Computed values

Formula	Symmetry	System	Functional	Result	experiment
Na$_2$SnAs$_2$	#115	-	HSE06	computed band gap E$_g$ 0.00 eV	-
rhombohedral perovskite CsGeBr$_3$	-	-	r2SCAN+rVV10	theoretical density 4.24 g/cc; E$_{coh}$ per atom 3.10 eV/atom	-
YPd$_2$Au	#123	wavelength: 633, thickness: 10	r2SCAN	minimum plasma frequency over polarization directions 3.30 eV; reflectivity at 633 nm 55 %; plasmonic quality factor −ε$_1$/ε$_2$ at 633 nm 0.00; CIE 1976 lightness (L*) 77; a* value 4; color coordinate b* -2	-
Cu$_3$Al	#139	-	r2SCAN	cell volume per atom 12.1 Å³ per atom	-
Lu3Ni4Ir2B3	C222	-	r2SCAN	ΔE$_f$ -0.65 eV/atom	-
ICl	#14	-	r2SCAN+rVV10	cell volume per atom 33.4 Å³ per atom	volume = 35.72 Å³/atom (diffraction)
Tl$_2$HgBr$_4$	#123	-	r2SCAN+rVV10	min ω$_{opt}$(Γ) 18 cm^-1; ω$_{max}$(Γ) with LO–TO splitting 209 cm^-1; average frequency of the IR-active modes 35 cm^-1	-
Ni$_2$GaAs	#31	without spin polarization	r2SCAN	theoretical density 8.13 g/cc; E$_{coh}$ per atom 4.08 eV/atom; electronic DOS g(E$_F$) 0.322 per eV per atom	-
B2 CoGa	Pm-3m	-	r2SCAN	ΔE$_f$ -0.19 eV/atom	formation enthalpy = -71 kJ/mol, or -0.37 eV/atom (B2)
MgPd$_2$Cu	#139	-	r2SCAN	cell volume per atom 14.2 Å³ per atom	-
VMo3C4	R3m	-	r2SCAN	maximum on-site magnetic moment 0.50 Bohr magnetons; saturation magnetic polarisation J$_s$ 0.08 T; absolute value of the spin polarization at E$_F$ 52 %; energy by which FM order is favored over the best competing order 1 meV per magnetic atom	-
CuC$_4$N$_3$	#46	-	r2SCAN	ion-clamped dielectric constant 3.90; min ω$_{opt}$(Γ) 56 cm^-1; ω$_{max}$(Γ) with LO–TO splitting 2291 cm^-1	-
1T-RhTe$_2$	#164	-	phonons alone in r2SCAN, at 300 K	electronic mean free path ℓ at room temperature calculated with r²SCAN 4.2 nm	-
Tl$_3$HgBr$_4$	#123	-	r2SCAN+rVV10	cell volume per atom 31.9 Å³ per atom	-
LiPF$_6$	#14	-	r2SCAN+rVV10	cell volume per atom 11.0 Å³ per atom	-
Heusler LiRh$_2$Si	-	-	r2SCAN	net magnetization 0.00 μB per atom	-